Computed values

[LDA] Mg2Al2S2Se3 [P-3m1, trigonal]: calculated electronic band gap = 1.36 eV
[SCAN+rVV10] YScO3 [R3c, rhombohedral]: calculated electronic band gap = 5.08 eV [experimental value: YScO3 (amorphous): band gap 6.0 eV (film)]
[r2SCAN+rVV10] BaNiF6 [R-3m], +1% uniaxial strain along [1-100]: calculated electronic band gap = 2.07 eV
[HSE06] InPO4 [Cmmm, orthorhombic], shear strain of +1.8% between the [010] and [100] directions: calculated electronic band gap = 3.14 eV [experimental value: unstrained InPO4 (orthorhombic, Cmcm): band gap 4.5 eV]
[HISS+SOC] SrLa2YRu [P4/mmm]: calculated electronic band gap = 0.00 eV
[PBEsol] ordered AuHgScTe0.5S2.5 [P1, triclinic]: calculated electronic band gap = 1.36 eV
[EV93] NaLiCdO2 [C2/m, monoclinic], +1.5% biaxial strain parallel to (001): calculated electronic band gap = 1.47 eV
[HSE06] ZrMoCN [P31m, trigonal]: calculated electronic band gap = 0.00 eV
[r2SCAN+D3(BJ)] Sb2S2Se [R-3m, rhombohedral], -0.75% biaxial strain parallel to (0001): calculated electronic band gap = 0.68 eV [experimental value: Sb2S2Se (alloy, Pnma): band gap 1.42 eV (film, optical transmission)]
[HSE06] InSb-I, -2% strain applied along the [110] axis (remark: doubtful: the k-mesh, or the interpolation on it, may be too coarse): calculated electronic band gap = 0.30 eV [experimental value: unstrained InSb (F-43m): band gap 0.17 eV (298 K, direct)]
[HSEsol] CaLaS2 [P4/mmm, tetragonal]: calculated electronic band gap = 0.00 eV
[HSE06] RbCrS2 [R3m, rhombohedral], (10-10) biaxial strain, ε∥ = +2%, ε⊥ = 0: calculated electronic band gap = 2.31 eV